Experiment gives unstrained TaRu (L1_0, P4/mmm) a density of 14.83 g/cm³. Experiment gives unstrained TaRu (P4/mmm) a = 3.155, c = 3.206 Å (diffraction). Within r2SCAN, β′-TaRu (+1.5% [001] uniaxial strain) is found to have a unit cell dimension a of 3.032 Å, a length of lattice vector c of 3.448 Å, a crystal density of 14.78 g cm⁻³, a mean nearest-neighbour distance of 2.751 Å, a minimum first-shell coordination distance d_min of Ta of 2.751 Å and a maximum first-shell bond length around tantalum of 3.448 Å. Within PET-MAD-S 1.6 (machine-learned potential), CaAlF₆ [Fm3̄m] is found to have an atomic volume of 16.5 Å³/atom. Ag₂BiSbO₄ [C2] was studied in PBEsol (remark: without LO-TO splitting), where its ω_max(Γ) equals 620 cm⁻¹. Within PBEsol, Sr₂Ag₂TiSe₅ [C2/m] is found to have a near-Fermi-level density of states (DOS, window half-width ≈ 0.2 eV) of 0.122 states/eV per atom. In the lab, unstrained Kr (solid, Fm-3m) shows an electron mass of 0.5 m_e (from Wannier series of methyl iodide impurity, impurity absorption spectra). Within r2SCAN+D3(BJ), Kr [P63/mmc] (+2% uniaxial strain along [1-100]) is found to have a me* of 0.47 mₑ. Within PET-MAD-S 1.6 (machine-learned potential), Au5Cu3 [I4mm] is found to have a lowest ω_opt(Γ) (< 0 if imaginary) of 56.65 cm⁻¹. As measured, ZnSnP2 (chalcopyrite, I-42d) has a band gap of 1.45 eV (300 K, direct, undoped). Within B3LYP, chalcopyrite ZnSnP2 [I-42d] (-2% biaxial strain in the (001) plane) is found to have a computed Eg^dir of 1.964 eV and a median ħω of optical transitions of 5.165 eV. NdVO₃ [Pm3̄m] was studied in r2SCAN (remark: doubtful), where its formation energy from the elements equals -3.20 eV/atom. LiNbO3-type MgTiO3 [R3c] was studied in PBEsol, where its me* equals 1.82 mₑ. C12H14Ru [P212121] was studied in PET-OMAD-S+D3(BJ) (machine-learned potential) (remark: without LO-TO splitting), where its ω_max(Γ) equals 3114 cm⁻¹. ZrRu3N4 [Cmmm] (at 6 GPa) was studied in TPSS, where its near-Fermi-level density of states (DOS, window half-width ≈ 0.2 eV) equals 0.887 states/eV per atom. Within SevenNet-0 (machine-learned potential), Pb₄SnSTe₂Se₂ [C2/m] is found to have a formation energy from the elements of -0.47 eV/atom. Ga₄N₂PAs [Cm] (+3.38% [010]/[100] shear strain) was studied in PBEsol, where its near-Fermi-level density of states (DOS, window half-width ≈ 0.2 eV) equals 0.110 states/eV per atom, its strain energy Es equals 2.730 meV atom⁻¹ and its tangential stress equals 1.611 GPa. Within HSE06+D3(BJ), B₄N₂PAs [Pmm2] (remark: doubtful: it includes the strain energy of another functional's geometry) is found to have a formation energy from the elements of -0.09 eV/atom. Pb₂Zn₂SSe₃ [R3m] was studied in HSE06, where its computed bandgap energy equals 1.02 eV. Within TM, USn₃ [P4/mmm] is found to have a near-Fermi-level density of states (DOS, window half-width ≈ 0.4 eV) of 1.073 states/eV per atom and a highest spin moment of any atom of 2.118 Bohr magnetons. Within PET-MAD-S 1.6 (machine-learned potential), Rb2CaBr2I2 [I4/mmm] is found to have a bulk modulus B of 14 GPa. Within HSE06, Ni2SSe [I-4m2] (remark: doubtful: it includes the strain energy of another functional's geometry) is found to have a relative energy E_rel (reference: P4̄m2 ordering) of 12.11 meV atom⁻¹. When MgWO4 (wolframite, P2/c) is measured, a = 4.689, b = 5.675, c = 4.928 Å (powder x-ray diffraction, on the paper's own axes). When unstrained MgWO4 (P2/c) is measured, the density is 6.89 g/cm³. Within HSE06, wolframite-type MgWO₄ (-0.5% [010] uniaxial strain) is found to have a unit cell dimension a of 4.698 Å, a b of 5.655 Å, a length of lattice vector c of 4.933 Å, a crystal density of 6.897 g cm⁻³, a mean nearest-neighbour distance of 1.872 Å and a minimum first-shell coordination distance d_min of W of 1.789 Å. Within r2SCAN, Cr₂Au₅Si [Pbam] (remark: not the ground state) is found to have a crystal density of 13.88 g cm⁻³, a mean nearest-neighbour distance of 2.694 Å, a unit cell dimension a of 5.681 Å, a b of 11.27 Å, a length of lattice vector c of 4.175 Å and an average Cr-site bond length (12 nearest neighbors) of 2.893 Å. PbZnTe₂ [R3m] was studied in r2SCAN+D3(BJ), where its orientationally averaged effective hole mass (harmonic average) equals 0.403 mₑ. Au₂ZnSiS₃Te [Cm] was studied in HSE06, where its computed bandgap energy equals 1.08 eV. PbZn₃S₂Se₂ [Cmm2] was studied in PBEsol, where its transverse acoustic velocity vT in polycrystalline form equals 1.581 km s⁻¹ and its θD from the mean sound velocity equals 186.1 K. In the lab, UPSe (P4/nmm) shows a volume of 21.30 Å³/atom (diffraction). UPSe [P4/nmm] was studied in BEEF-vdW, where its atomic volume equals 21.6 Å³/atom. Cd2Zn3S2Te3 [R3m] (-2% biaxial strain in the (0001) plane) was studied in HSE06, where its out-of-plane strain ε⊥ for the (0001) orientation equals 1.358 %. HfZnGa [P6₃/mmc] (at the lattice parameters of TiZnGa) was studied in r2SCAN, where its near-Fermi-level density of states (DOS, window half-width ≈ 0.2 eV) equals 0.263 states/eV per atom. TiNb₅NiPt [Pmm2] was studied in r2SCAN, where its formation energy from the elements equals -0.32 eV/atom. Within r2SCAN, ZrSc2Ti3Sn3 [Amm2] is found to have a crystal density of 5.934 g cm⁻³, a mean nearest-neighbour distance of 2.844 Å, a unit cell dimension a of 3.912 Å, a b of 12.95 Å, a length of lattice vector c of 7.523 Å and an average Sc-site bond length (11 nearest neighbors) of 3.158 Å. TaIr2 [Fd-3m] was studied in OFR2, where its formation energy from the elements equals -0.20 eV/atom. Hf₅C₄O [Immm] was studied in SevenNet-0 (machine-learned potential), where its atomic volume equals 12.4 Å³/atom. In experiments on unstrained LaNbO4 (monoclinic fergusonite, C2/c), the band gap is 4.35 eV (powder, UV-vis diffuse reflectance). fergusonite LaNbO4 [C2/c] (+0.75% shear strain between [100] and [010]) was studied in HSE06, where its computed Eg^dir equals 5.515 eV, its orientationally averaged effective hole mass (harmonic average) equals 1.709 mₑ, its strain energy Es equals 0.092 meV atom⁻¹ and its tangential stress equals 0.198 GPa. Within MS1, TiFeAs [P6̄2m] is found to have a computed bandgap energy of 0.00 eV.